DFT results

hybrid DFT (HSE06) run on KGeF5 (P212121) finished: theoretical Eg (direct) = 7.92 eV
hybrid DFT (HSE06) run on BiSeBr (Pmn21) finished: theoretical Eg (direct) = 2.09 eV [observed: BiSeBr (Pnma): smallest direct gap 1.54 eV (film, room-temperature photoluminescence peak)]
hybrid DFT (HSE06) run on CsPO2Se (P-1) finished: theoretical Eg (direct) = 4.67 eV
hybrid DFT (HSE06) run on RbHgF3 (P21/m) finished: theoretical Eg (direct) = 4.12 eV